{"compound": "Mo3SSe4Te", "space_group": "Cm", "system": "-2.4% biaxial strain in the (100) plane", "method": "GFN1-xTB (tight binding)", "remark": "doubtful: it relaxed to a cell whose proportions differ from the given one's by over 8%", "mean atomic volume [Å³ per atom]": 19.1}
{"compound": "ordered In0.8Al0.2N", "space_group": "Imm2", "system": "+1.2% uniaxial strain along [010]", "method": "SevenNet-l3i5 (machine-learned potential)", "mean atomic volume [Å³ per atom]": 15.0}
{"compound": "CuIn4Ni", "space_group": "P4/mmm", "method": "DFT-LDA", "mean atomic volume [Å³ per atom]": 19.1}
{"compound": "Nb2Ni", "space_group": "I4/mcm", "method": "r²SCAN+rVV10", "mean atomic volume [Å³ per atom]": 15.5}
{"compound": "AgHSe", "space_group": "Aem2", "method": "rVV10", "mean atomic volume [Å³ per atom]": 20.8}
{"compound": "SnGeTiO6", "space_group": "P312", "method": "optB88-vdW", "mean atomic volume [Å³ per atom]": 10.8}
{"compound": "ordered GeS0.4Se0.2Te0.4", "space_group": "C2/m", "method": "r2SCAN meta-GGA", "mean atomic volume [Å³ per atom]": 23.0}
{"compound": "CuPbAsO4", "space_group": "P-1", "system": "-1.5% biaxial strain in the (001) plane", "method": "r2SCAN meta-GGA", "mean atomic volume [Å³ per atom]": 15.1}
{"compound": "Co3CuNbTa", "space_group": "R3m", "system": "-1.5% biaxial strain in the (0001) plane", "method": "DFT (PBEsol)", "mean atomic volume [Å³ per atom]": 12.2}
{"compound": "RbPbTlBr6", "space_group": "P312", "system": "-0.75% biaxial strain in the (11-20) plane", "method": "PET-OMAD-S (machine-learned potential)", "mean atomic volume [Å³ per atom]": 38.9}
{"compound": "palmierite-type Ba3Nb2O8", "system": "-2.4% biaxial strain in the (0001) plane", "method": "r2SCAN meta-GGA", "mean atomic volume [Å³ per atom]": 16.9, "measured": "unstrained Ba3Nb2O8 (R-3m): volume 17.29 Å³/atom (diffraction)"}
{"compound": "LaN2OTa", "space_group": "Pmc21", "method": "vdW-DF3-opt2", "mean atomic volume [Å³ per atom]": 13.3}
{"compound": "GeSSe", "space_group": "I212121", "method": "DFT-LDA", "remark": "doubtful: it relaxed to a cell whose proportions differ from the given one's by over 8%", "mean atomic volume [Å³ per atom]": 23.7}
{"compound": "half-Heusler HfPtGe", "space_group": "F-43m", "method": "DFT (PBEsol)", "mean atomic volume [Å³ per atom]": 18.9}
{"compound": "Ti2ZnGa3", "space_group": "R-3m", "method": "DFT (PBEsol)", "mean atomic volume [Å³ per atom]": 14.8}
{"compound": "Tl6WO12", "space_group": "R-3", "method": "r2SCAN meta-GGA", "mean atomic volume [Å³ per atom]": 13.6}
{"compound": "ordered HgBr0.25Cl1.25I0.5", "space_group": "Fmm2", "method": "HSE06+D3(BJ)", "remark": "doubtful: it relaxed to a cell whose proportions differ from the given one's by over 8%", "mean atomic volume [Å³ per atom]": 30.7}
{"compound": "InGa4PSb4", "space_group": "I-4", "method": "DFT (PBEsol)", "mean atomic volume [Å³ per atom]": 27.6}
{"compound": "Fe2Ni2Tl", "space_group": "R-3m", "method": "HSE12s", "mean atomic volume [Å³ per atom]": 15.3}
{"compound": "AsIn7N2P4", "space_group": "R3m", "method": "HSE06 hybrid DFT", "mean atomic volume [Å³ per atom]": 23.0}
{"compound": "HgO3Zn2", "space_group": "R-3m", "method": "r²SCAN+D3(BJ)-ATM", "mean atomic volume [Å³ per atom]": 11.9}
{"compound": "CoIrNbSi2", "space_group": "I-4m2", "method": "DFT (PBEsol)", "mean atomic volume [Å³ per atom]": 13.7}
{"compound": "CHf2Si", "space_group": "P63/mmc", "method": "BEEF-vdW", "mean atomic volume [Å³ per atom]": 15.5}
{"compound": "MgCd2S3", "space_group": "Immm", "method": "r2SCAN meta-GGA", "mean atomic volume [Å³ per atom]": 19.5}
{"compound": "LuSc3S3O4", "space_group": "Amm2", "method": "HSE06 hybrid DFT", "mean atomic volume [Å³ per atom]": 14.6}
{"compound": "ordered In0.75Ga0.25N", "space_group": "P-43m", "method": "mBEEF", "mean atomic volume [Å³ per atom]": 14.5}
{"compound": "MgBePH", "space_group": "P3m1", "method": "HSE06 hybrid DFT", "mean atomic volume [Å³ per atom]": 12.0}
{"compound": "Li2AgBiCl6", "space_group": "R3", "method": "PET-MAD-S 1.6+D3(BJ) (machine-learned potential)", "mean atomic volume [Å³ per atom]": 22.5}
{"compound": "ordered MgS0.2Se0.8", "space_group": "I4/mmm", "method": "DFT (PBEsol)", "mean atomic volume [Å³ per atom]": 19.7}
{"compound": "CdGeAs2", "space_group": "C2", "method": "r2SCAN meta-GGA", "mean atomic volume [Å³ per atom]": 25.4}
{"compound": "Ge6SSeTe4", "space_group": "P3m1", "method": "DFT-LDA", "mean atomic volume [Å³ per atom]": 23.9}
{"compound": "Cd4SnTe5", "space_group": "R-3m", "method": "HSE06 hybrid DFT", "mean atomic volume [Å³ per atom]": 28.7}